First-principles data

VWO5 (Cc, #9)
functional: HSEsol
net moment: 0.1 μB per atom

fluorite-type SrCl2 (Fm-3m, #225), under +2.25% shear between [110] and [001]
functional: GGA-PBE
lowest optical phonon at the zone centre (negative if imaginary): 121.7 cm⁻¹
mean electronic relative permittivity: 2.884
long-wavelength refractive index (mean over directions): 1.698
experimental value: unstrained SrCl2 (Fm-3m): refractive index 1.65 (at 589 nm); unstrained SrCl2 (fluorite, Fm-3m): electronic permittivity 2.7 (80 K)

Fe2CoPt2Ni3 (Pmm2, #25)
functional: r²SCAN
density of states within about 0.2 eV of the Fermi level: 0.410 states/eV per atom
spin polarisation near the Fermi level: -31.11 %
largest spin moment on one atom: 3.228 μB

MnCr2S4 (C2/m), +1.2% uniaxial strain along [010]
functional: PW91+U
net moment: 0.1 μB per atom
experimental value: MnCr2S4 (Fd-3m): net moment 0.176 μB/atom (roughly, in a non-collinear structure of the Yafet–Kittel type, at 1.8 K, by SQUID magnetometry, on a single crystal)

NbMoSe4 (P-6m2, #187)
functional: rVV10
lattice constant a: 3.441 Å
lattice constant c: 12.82 Å
density: 6.375 g/cm³
mean distance to the nearest neighbour: 2.605 Å

Ag2CoSb (Fm-3m, #225)
functional: GGA-PBE
remark: not the ground state
calculated band gap: 0.0 eV

Ni2In3 (P-3m1)
functional: GGA-PBE
density of states within about 0.2 eV of the Fermi level: 0.356 states/eV per atom

WS3 (P4/nmm, #129)
functional: r²SCAN
volume: 30 Å³ per atom

Sr2ZrSnO6 (I4/m)
functional: mBJ
calculated band gap: 5.1 eV

LuAgTa4O12 (P-1, #2)
functional: PET-MAD-S 1.6 (machine-learned potential)
volume: 14 Å³ per atom

ordered Ta0.2Nb0.8As (C2/m, #12)
functional: GGA-PBEsol
energy of formation: -0.3 eV per atom

MgInAlO4 (R3m), +2% uniaxial strain along [1-100], other dimensions held
functional: PBE+D3(BJ)
mean electron mass: 0.29 electron masses

TaPtSe4 (C2/m, #12)
functional: PBE+D3(BJ)
density of states within about 0.2 eV of the Fermi level: 0.550 states/eV per atom

Cd3SSe2 (R3), +3% biaxial strain in the (0001) plane
functional: r²SCAN
mean electron mass: 0.11 electron masses

TiPd3Si3Ge (Pm)
functional: TPSS
remark: doubtful: it includes the strain energy of another functional's geometry
energy of formation: -0.5 eV per atom

LiAg2Sn (P4_2/mmc, #131)
functional: LDA
density of states within about 0.4 eV of the Fermi level: 0.255 states/eV per atom

K2MnF4 (I4/mmm)
functional: HSE
largest spin moment on one atom: 4.603 μB
experimental value: ordered moment 4.54 μB (K2NiF4 type, single crystal, for Mn, 4.2 K, neutron scattering)

rock-salt NaBr
functional: PBEsol+SOC
calculated smallest direct gap: 3.910 eV
experimental value: band gap 7.5 eV (rock-salt, approximate)

Cs4CdNi3F12 (R-3m, #166)
functional: PBEsol+U
net moment: 0.3 μB per atom

Sb, two-dimensional (2D) nanosheet
functional: LDA
remark: doubtful
work function: 4.0 eV

LuScO3 (P3m1, #156)
functional: LAK
remark: doubtful: the cell is unstable against strain in DFT
shear modulus (Hill average): 56.79 GPa
Young's modulus (Hill average): 153.4 GPa
elastic constant C11: 305.1 GPa
elastic constant C12: 143.3 GPa
elastic constant C13: 117.0 GPa
elastic constant C33: 211.7 GPa

ordered Ca0.5Sr0.5MnO3 (P4/mmm, #123)
functional: LDA
remark: not the ground state
energy of formation: -2.7 eV per atom

BaSrZr2O6 (P4/mmm)
functional: r²SCAN
energy of formation: -3.6 eV per atom

SrPbZr2O6 (I-42m)
functional: WC
volume: 14 Å³ per atom

PbCdBr4, two-dimensional (2D) nanosheet, ε_biax = -0.5% in plane
functional: HSE
electron affinity: 3.3 eV

La3TaO7 (Cmmm, #65), (001) biaxial strain, ε = -0.5%
functional: MACE-MPA-0 (machine-learned potential)
energy relative to the unstrained cell: 0.514 meV/atom
mean in-plane stress, positive in tension: -1.066 GPa

ordered Sn0.2Ge0.4Si0.4 (Cm, #8), (001) biaxial strain, ε = +1%
functional: r²SCAN
energy relative to the unstrained cell: 2.090 meV/atom
mean in-plane stress, positive in tension: 1.462 GPa

ordered Ge0.625Si0.375 (P3m1, #156)
functional: GGA-PBEsol
remark: without LO-TO splitting
top optical phonon: 473 cm⁻¹

WSSe (P-6m2)
functional: GGA-PBE
hole mass (harmonic mean over directions): 0.696 m_e

WSTe, two-dimensional (2D) nanosheet
functional: r²SCAN
remark: doubtful
electron affinity: 4.5 eV

fluorite-type PtGa2, (001) biaxial strain, ε = +1.6%
functional: r²SCAN
volume: 18 Å³ per atom
experimental value: unstrained PtGa2 (Fm-3m): volume 17.21 Å³/atom (diffraction)

GeSi5C6 (P3m1, #156), at the lattice parameters of SnSi5C6
functional: HSE06@PBE
calculated smallest direct gap: 4.134 eV